DFT (PBEsol) gives wurtzite aluminum nitride in P6$_{3}$mc, #186 a volume of 10.5 Å³ per atom. As measured, AlN (P63mc) has a volume of 10.43 Å³/atom (diffraction).
MACE-MPA-0 (machine-learned potential) gives Ge$_{13}$Si$_{3}$ in P3m1, #156 a volume of 22.9 Å³ per atom.
SevenNet-0 (machine-learned potential) gives Cd$_{3}$Mg$_{5}$S$_{8}$ in P$\bar{4}$, #81 (+0.5% uniaxial strain along [100]) a volume of 24.2 Å³ per atom.
SevenNet-l3i5 (machine-learned potential) gives N$_{2}$TiZr in P4/mmm, #123 a volume of 11.1 Å³ per atom.
DFT (PBEsol) predicts that SrRuO3 in Pnma (+2.4% biaxial strain in the (100) plane) has a volume of 12.1 Å³ per atom. Experimentally, unstrained SrRuO3 (Pnma) has a volume of 12.08 Å³/atom (diffraction).
GFN1-xTB (tight binding) gives Co4GeSi3 in R3 (+1.5% biaxial strain in the (0001) plane) a volume of 11.7 Å³ per atom.
DFT (PBEsol) predicts that AlCaCuSb$_{2}$ in P3m1, #156 has a volume of 25.3 Å³ per atom.
PET-MAD-S 1.6 (machine-learned potential) gives N$_{8}$SiTi$_{5}$ in R$\bar{3}$m, #166 a volume of 10.5 Å³ per atom.